Mn$_2$Ni$_3$ [R$\bar{3}$m, #166], (10$\bar{1}$0) biaxial strain, ε = -2.4%
functional: PBEsol+DMFT
maximum long-time d-shell magnetic moment in the paramagnetic phase: 0.570 Bohr magnetons
max. d-shell μ$_{inst}$: 2.110 Bohr magnetons
quasiparticle mass enhancement: 1.761

CoNi [Pm-3m]
functional: SCAN
remark: doubtful: it includes the strain energy of another functional's geometry
heat of formation: 0.0 eV per atom

silica (SiO$_2$) [P1, #1]
functional: PBEsol
atomic volume: 17 Å3/atom
lab value: volume = 14.74 Å³/atom (diffraction)

Hf$_2$TaZrS$_8$ [P3m1, #156]
functional: rVV10
bulk elastic modulus: 41 GPa